LaNbO$_6$Pb$_2$ (Pmm2, orthorhombic) by rVV10 → calculated smallest direct gap 1.899 eV
ClPZr (P3m1, trigonal) by GW (G0W0 from PBE) → calculated smallest direct gap 2.531 eV
SnSi3 (P3m1), +1.6% biaxial strain in the (0001) plane, other dimensions held by DFT-HSE06 → calculated smallest direct gap 0.387 eV
ceria (CeO2) (Fm-3m), +1% biaxial strain in the (111) plane by PBE+SOC → calculated smallest direct gap 1.918 eV [lab value: unstrained CeO2 (cubic fluorite, Fm-3m): smallest direct gap = 3.27 eV (powder, UV-vis absorption)]
GeSn2N4 (P21/m), +5.4% shear strain between [100] and [010] by r²SCANh → calculated smallest direct gap 1.737 eV
cesium germanium iodide (R3m, rhombohedral) by GW (G0W0 from PBE) → calculated smallest direct gap 1.122 eV [lab value: band gap = 1.6 eV]
Al$_3$As$_2$Ga$_3$P$_4$ (Pmm2, orthorhombic) by DFT-PBEsol → calculated smallest direct gap 1.397 eV
GaN$_3$Sc$_2$ (P-3m1, trigonal), -2.4% uniaxial strain along [11-20] by DFT (LDA) → calculated smallest direct gap 1.708 eV
IMgS$_2$Sc (I-4m2, tetragonal) by PBE0 → calculated smallest direct gap 3.929 eV
BaPbZr2O6 (Amm2), at 12 GPa by SCAN → calculated smallest direct gap 4.287 eV
tungsten dinitride (Fd-3m, cubic), +1.5% uniaxial strain along [001] by DFT-PBEsol → calculated smallest direct gap 0.655 eV
Ba$_2$O$_6$PbTi (Fm-3m, cubic), -3.6% biaxial strain in the (001) plane, other dimensions held by DFT-PBE → calculated smallest direct gap 2.343 eV
ScInAl2N4 (P3m1), -2% biaxial strain in the (10-10) plane by GW (G0W0 from PBE) → calculated smallest direct gap 2.566 eV
ordered Sn$_{0.25}$Ge$_{0.5}$Si$_{0.25}$O$_2$ (C2, monoclinic), +3% biaxial strain in the (100) plane, other dimensions held by PBE+D3(BJ) → calculated smallest direct gap 3.013 eV
O$_6$Si$_2$Zr (C222, orthorhombic), at 6 GPa by HSE06@PBE → calculated smallest direct gap 7.060 eV
ordered Ga$_{0.5}$In$_{0.5}$N (P-4m2, tetragonal) by HSE06@PBE → calculated smallest direct gap 1.333 eV [lab value: Ga0.5In0.5N (alloy, wurtzite, P63mc): band gap = 1.75 eV (film, 295 K, optical absorption)]